LiMn2Pt5 [Cmmm, orthorhombic] | r2SCAN | volume: 14.6 Å³ per atom
Y3Si6N11 [P4bm, tetragonal] | r2SCAN | volume: 11.9 Å³ per atom
La2Tl [P-6m2, hexagonal] | r2SCAN | volume: 33.2 Å³ per atom
V2O5 [Pnma] | HSE06 | volume: 15.3 Å³ per atom [expt.: V2O5 (Pmmn): volume 12.80 Å³/atom (292 K, diffraction)]